DFT results

wurtzite-stannite Cu2ZnGeS4 (Pmn21) / HSE06 / computed band gap 1.83 eV; vs measured: band gap 2.1 eV (orthorhombic)
MnVP (Pnma) / HSE06 / computed band gap 0.00 eV
Cu2SiO3 (Immm), ISPIN = 1 / HSE06 / computed band gap 3.38 eV
BAs3O6 (P1) / HSE06 / computed band gap 5.59 eV
Ac4O5Te (P-3m1) / HSE06 / computed band gap 1.95 eV
Cu4Ag3O8 (P-1) / r²SCAN / computed band gap 0.00 eV
Zn2Al2Se5 (Cmc21) / HSE06 / computed band gap 2.75 eV
HgBi2O4 (C2/m) / HSE06 / computed band gap 3.04 eV
PbMoTaHf (C2/m) / PBEsol / computed band gap 0.00 eV
Li6Ca3MgP2N8 (P1) / r²SCAN / computed band gap 3.29 eV
Zn2PN3 (Cmc2_1) / HSE06 / computed band gap 4.17 eV; vs measured: band gap 3.8 eV (powder, 295 K, diffuse reflectance)
Ge11Se20F4 (P-4) / HSE06 / computed band gap 2.51 eV